Simulation summary

Compound  Space group  Case  Method  Remark  Result  experiment
PtAuNi2Si2  P3m1  -  LDA  -  volume 13.5 A^3/atom  -
BP  P-6m2, no. 187  -  PBEsol  -  computed minimum direct energy gap 0.737 eV  BP (F-43m): smallest direct gap 4.25 eV (film, photo- and electroreflectance)
TiCo2Ni  P4/mmm, no. 123  -1.6% equibiaxial strain in (100)  PBEsol  -  net spin moment 0.40 Bohr magnetons per atom  -
CrNbO4  Cmmm  +2.25% uniaxial strain along [010]  revPBE  -  net spin moment 0.50 Bohr magnetons per atom  -
ordered Zr0.5Ti0.5O2  Pmn21, no. 31  -  PBEsol  -  computed minimum direct energy gap 3.402 eV  Zr0.5Ti0.5O2 (alloy, Pbcn): band gap 3.65 eV (diffuse reflectance at room temperature)
WMoSTe3  P3m1  +3.6% shear strain between [11-20] and [0001]  PBE0  -  computed energy band gap 1.47 eV  -
TaW3S2Se6  Pm, no. 6  -  GFN1-xTB (tight binding)  -  average DOS within approximately ±0.4 eV of the Fermi level 0.273 states/eV per atom; Hill shear modulus 33.79 GPa; Young's modulus (Voigt–Reuss–Hill average) 84.61 GPa  -
GeSi2  Imma  at 3 GPa  GFN1-xTB (tight binding)  -  volume 21.9 A^3/atom  -
CoNi3  I4/mmm, no. 139  -  LDA  -  net spin moment 0.84 Bohr magnetons per atom  CoNi3 (alloy, Fm-3m): saturation moment per atom 0.9625 μB (magnetic induction)
RuCoSi4  P4/mmm, no. 123  -  SCAN  doubtful: it includes the strain energy of another functional's geometry  heat of formation -0.34 eV/atom  -
CsSbO2  C2/c, no. 15  -  HSE06@PBE  -  computed energy band gap 3.44 eV  -
ordered Si0.5Ge0.5  P63mc, no. 186  -4.5% biaxial strain in (0001), no Poisson relaxation  LDA  -  lowest zone-center optical phonon frequency (negative if imaginary) 51.68 cm-1  -